SrZnO [C2/m] | r²SCAN | crystal density: 5.71 g/cm^3 | energy above the convex hull of competing phases: 40 meV atom⁻¹ | cohesive energy (E_coh): 3.99 eV per atom | density of states at the Fermi level: 0.09 per eV per atom
NbCuSiSb [P4mm, no. 99] | r2SCAN+rVV10 | crystal density: 7.73 g/cm^3 | energy above the convex hull of competing phases: 66 meV atom⁻¹ | cohesive energy (E_coh): 4.97 eV per atom | density of states at the Fermi level: 0.23 per eV per atom
WBe2C2 [P63/mmc, no. 194] | r²SCAN | formation energy per atom: -0.2 eV per atom
TiMoCo2Si2 [I-42d, no. 122] | r2SCAN+rVV10 | formation energy per atom: -0.6 eV per atom
Cs2MnVSe4 [P4222, no. 93] | r2SCAN+rVV10 (remark: the magnetic order is undecided) | largest local moment: 4.10 Bohr magnetons | magnetization: 0.00 T | energy of the lowest non-ferromagnetic order relative to the ferromagnetic state: 0.0 meV per magnetic atom
RhC2O5 [Pca21, no. 29] | HSE06+D3 | calculated direct band gap: 2.76 eV | crystal density: 3.18 g/cm^3
CoMo2S4 [C2/m] | r²SCAN | volume: 16 Å^3/atom; vs experiment: volume 15.82 Å³/atom (diffraction)
Yb2MoN4 [P21/c] | r²SCAN (remark: the magnetic order is undecided) | magnetization M: 0.2 μB/atom
MnCoGe [P63mc, no. 186] | r²SCAN | shear modulus: 60 GPa | Young's modulus: 157 GPa
Nb3S4 [Pmma, no. 51] | r²SCAN | shear modulus: 81 GPa | Young's modulus: 197 GPa
CuHgO2 [C2/m, no. 12] | r2SCAN+U | volume: 14 Å^3/atom
BiAlSe2F4 [P1, no. 1] | r2SCAN+rVV10 | crystal density: 5.32 g/cm^3 | energy above the convex hull of competing phases: 51 meV atom⁻¹ | cohesive energy (E_coh): 4.34 eV per atom